Calculated properties

According to LAK, TiTa2Mo (space group Immm) has a cell volume per atom of 18.0 A^3/atom.
At the r²SCAN level, Zn2GeSiN4 (space group I-4) shows an electron band mass of 0.26 mₑ.
According to LDA (VWN), Ag4SrGe3 (space group P4/mmm) has a DOS within ~0.2 eV of EF of 0.375 states/eV per atom.
At the HSE level, LaTaO4 (lanthanum tantalate) (space group I41/a) (under an applied pressure of 15 GPa) shows a cell volume per atom of 12.6 A^3/atom. When LaTaO4 (Cmc21) at ambient pressure is measured, the volume is 13.70 Å³/atom (diffraction).